DFT results

CsSb2Sc (space group P-6m2, hexagonal) by r²SCAN -> cell volume per atom 38.2 A^3/atom
BeGa2Se4 (space group I-4, tetragonal) by PBE -> cell volume per atom 23.0 A^3/atom
Al3Er3Pd2Si (space group P-62m, hexagonal) by PBE -> cell volume per atom 19.7 A^3/atom
Bi4MnTe4 (space group R-3m) by r2SCAN+rVV10 -> cell volume per atom 33.1 A^3/atom
K4ZnAs2 (space group R-3m) by r²SCAN -> cell volume per atom 36.4 A^3/atom [experimental value: volume 36.67 Å³/atom (293 K, diffraction)]
wurtzite CdO (space group P6_3mc, hexagonal) by r²SCAN -> cell volume per atom 16.2 A^3/atom [experimental value: CdO (Fm-3m): volume 12.94 Å³/atom (diffraction)]
C3H3S2I (space group P-1, triclinic) by r2SCAN+D4 -> cell volume per atom 17.2 A^3/atom
ordered Mg0.25Zn0.75Se (space group P-43m, cubic) by r2SCAN+rVV10 -> cell volume per atom 23.3 A^3/atom